Calculated properties

compound  symmetry  case  method  result  experiment
antifluorite potassium monoxide  -  -  HSE06+D3  calculated band gap 3.40 eV  -
lead tetraborate (PbB4O7)  Pmn2_1  -  optB88-vdW  calculated minimum vertical gap between the valence and conduction bands 4.94 eV  -
PrNi5  P6/mmm  -  rVV10  unit-cell parameter a 5.017 Å; lattice parameter c 3.996 Å  a = 4.95, c = 3.97 Å (Zn5Ca type)
inverse Heusler Fe2CoSi  F-43m  -  rev-vdW-DF2  site-resolved spin magnetic moment of Fe 2.62 μB; site-resolved spin magnetic moment of Co 1.04 μB  -
TlTaS3  Pnma  r²SCAN-relaxed geometry  B3LYP  calculated band gap 1.56 eV  band gap = 0.78 eV (chain structure of edge-sharing double octahedra, powder, optical measurement)
Ca5(BO3)3F  Cm  -  r²SCAN  V/N 12.5 Å³ per atom  volume = 12.59 Å³/atom (diffraction)
beta-iron monoboride  -  -  B3LYP  E_f -0.08 eV/atom  formation enthalpy = -71.1 kJ/mol (orthorhombic, 298.15 K)
monoclinic GeP  C2/m  on the r2SCAN+rVV10 structure  G₀W₀@r2SCAN, plus r2SCAN's shift by spin-orbit coupling  calculated minimum vertical gap between the valence and conduction bands 1.41 eV  band gap = 0.9 eV